Calculated properties

Q: What does DFT-PBEsol give for tetragonal ZnRh₅Fe₄ [P4/mmm, No. 123]?
A: The lowest q = 0 optical phonon frequency ν_opt (minus sign if imaginary) is 76.41 1/cm.

Task: estimate the HSE06+D3(BJ) result for a sheet of monoclinic ordered W₀.₆Mo₀.₄S₁.₂Se₀.₈ [Cm, No. 8] (2 layers).
Answer: ionization energy 5.61 eV

Task: estimate the HISS result for neutral antisite nickel on the aluminum sublattice (NiAl) (site 4 of 6) in orthorhombic Al₆AgNiTi₄ [Imm2, No. 44] (24-atom cell).
Answer: average DOS within approximately ±0.4 eV of the Fermi level 0.477 states/eV per atom

Task: estimate the PBEsol+DMFT result for the (110) surface of TiFe2Al [Fm-3m] (8.1 Å film).
Answer: calculated VBM–CBM gap 0.00 eV

Task: estimate the TASK result for a sheet of ZrPt2S2Se4 [Cm] (4 layers).
Answer: calculated VBM–CBM gap 1.05 eV

Task: estimate the hybrid DFT (HSE06) result for monoclinic Zn₈Ag₃Sr₃ [C2/m, No. 12].
Answer: average DOS within approximately ±0.4 eV of the Fermi level 0.400 states/eV per atom

Q: What does DFT-PBEsol give for a neutral Ti vacancy in ZrTiAs2Te2 [Imm2] (30-atom cell, from the pure elements)?
A: The ΔEf is 4.15 eV.

Q: What does DFT (r2SCAN) give for Pb3Sn2Se2Te3 [R3m]?
A: The mean atomic volume is 31.6 Å^3/atom.

Q: What does v2-sregTM give for a sheet of orthorhombic BSe [Fmm2, No. 42] (1 layer) (remark: doubtful)?
A: The electron effective mass m* is 0.27 m_0.

Task: estimate the DFT-PBEsol result for neutral antisite titanium on the zinc sublattice (TiZn) in tetragonal ZnTi₄ [I4/mmm, No. 139] (25-atom cell).
Answer: average DOS within approximately ±0.4 eV of the Fermi level 1.323 states/eV per atom

Task: estimate the DFT (r2SCAN) result for the (10-10) surface of Mg3ZnAl3 [P63/m] (13.7 Å film).
Answer: average DOS within approximately ±0.2 eV of the Fermi level 0.353 states/eV per atom

Task: estimate the DFT-PBEsol result for the (112̄0) facet of trigonal Al₃Co [P3̄m1, No. 164] (8.4 Å film).
Answer: surface energy per unit area 1.56 J/m2

Task: estimate the DFT-PBEsol result for the (101̄0) facet of hexagonal Ni₂Si [P6̄2m, No. 189] (5.5 Å film).
Answer: surface energy per unit area 2.38 J/m2

Task: estimate the WC result for a neutral N vacancy in Sc2TiZnN [P4/mmm] (30-atom cell, from the pure elements) (remark: doubtful: it includes the strain energy of another functional's geometry).
Answer: ΔEf 5.57 eV

Task: estimate the hybrid DFT (HSE06) result for monoclinic Zn₂CdMg₃Te₆ [Cm, No. 8].
Answer: calculated widest DOS gap near the Fermi level EF 2.342 eV and calculated electronic gap between occupied and empty levels 2.342 eV

Q: What does HLE17 give for sodium-site cadmium (CdNa) (site 1 of 2) in rhombohedral Na₂KSbCl₆ [R3, No. 146] (1 in 8)?
A: The total magnetization of the cell is 1.009 μ_B and the maximum atom-resolved spin moment is 0.149 μ_B.

Q: What does vdW-DF-cx give for Sc2LiAgHf2Se8 [Imm2] (remark: doubtful: it includes the strain energy of another functional's geometry)?
A: The ScLiHfSe₄–ScAgHfSe₄ mixing energy (Imma endmembers as reference) is 0.647 meV per atom.

Q: What does hybrid DFT (HSE06) give for η-UO₃?
A: The calculated widest DOS gap near the Fermi level EF is 3.704 eV and the calculated electronic gap between occupied and empty levels is 3.704 eV.
Experimentally, UO3 (Pm-3m) has a band gap of 2.17 eV (experimental value quoted from Idriss).

Q: What does r²SCAN+D3(BJ) give for monoclinic SnRhY₂ [P2₁/m, No. 11]?
A: The mean atomic volume is 24.5 Å^3/atom.

Q: What does rev-vdW-DF2 give for the (0001) surface of IrCo2Al4 [R-3m] (19.4 Å film)?
A: The calculated VBM–CBM gap is 0.00 eV.

Q: What does DFT (r2SCAN) give for rhombohedral Ga₃TiO₆ [R3, No. 146]?
A: The average DOS within approximately ±0.4 eV of the Fermi level is 0.267 states/eV per atom, the DOS spin polarization near EF is 98.39 %, the maximum atom-resolved spin moment is 0.869 μ_B and the Ga₂O₃–Ti₂O₃ mixing energy (R3̄c endmembers as reference) is 65.14 meV per atom.

Task: estimate the DFT (r2SCAN) result for tetragonal Co₄Ru₂WNb [P4mm, No. 99].
Answer: mean atomic volume 12.5 Å^3/atom

Task: estimate the HISS result for γ-TeO₂ [P2₁2₁2₁, No. 19].
Answer: calculated smallest direct gap 5.205 eV
As measured, TeO2 (alpha-TeO2 (paratellurite), P41212) has a smallest direct gap of 3.79 eV (powder, diffuse reflectance spectroscopy).

Task: estimate the SCAN+rVV10 result for a neutral phosphorus-site vacancy (VP) (site 3 of 3) in orthorhombic In₆NP₅ [Pmm2, No. 25] (24-atom cell, from the pure elements) (remark: doubtful: it includes the strain energy of another functional's geometry).
Answer: ΔEf 2.53 eV

Q: What does DFT (r2SCAN) give for platinum-site gallium (GaPt) (site 1 of 3) in tetragonal CuNi₄Pt₅ [P4/mmm, No. 123] (10% Ga)?
A: The average DOS within approximately ±0.4 eV of the Fermi level is 0.883 states/eV per atom, the DOS spin polarization near EF is -47.79 %, the total magnetization of the cell is 8.319 μ_B and the maximum atom-resolved spin moment is 0.951 μ_B.

Q: What does PET-OMat-S (machine-learned potential) give for hexagonal GaB₅N₆ [P6̄2m, No. 189] (remark: doubtful: it includes the strain energy of another functional's geometry)?
A: The BN–GaN mixing energy (P6̄m2 endmembers as reference) is 153.6 meV per atom.

Q: What does DFT-PBEsol give for the (110) facet of tetragonal Ni₂PdCo₂ [I4/mmm, No. 139] (7.2 Å film)?
A: The surface energy per unit area is 2.39 J/m2.

Task: estimate the hybrid DFT (HSE06) result for the (112̄0) facet of rhombohedral AlCu₂Ni [R3m, No. 160] (5.2 Å film).
Answer: workfunction 4.03 eV

Q: What does DFT (r2SCAN) give for tetragonal AgMgBa [I4/mmm, No. 139]?
A: The average DOS within approximately ±0.2 eV of the Fermi level is 0.701 states/eV per atom.

Task: estimate the DFT (r2SCAN) result for tin-site aluminum (AlSn) in tetragonal SnGa₂La₂ [P4/mbm, No. 127] (1 in 6).
Answer: average DOS within approximately ±0.4 eV of the Fermi level 0.533 states/eV per atom

Q: What does hybrid DFT (HSE06) give for tetragonal AlNi₆Ti [P4/mmm, No. 123]?
A: The mean atomic volume is 11.1 Å^3/atom.

Q: What does PET-OMAD-S (machine-learned potential) give for monoclinic ordered Cd₀.₂₅Mg₀.₃₇₅Hg₀.₁₂₅Zn₀.₂₅S [C2, No. 5]?
A: The polycrystalline transverse sound velocity is 2.207 km s⁻¹ and the θD from elastic constants is 261.9 K.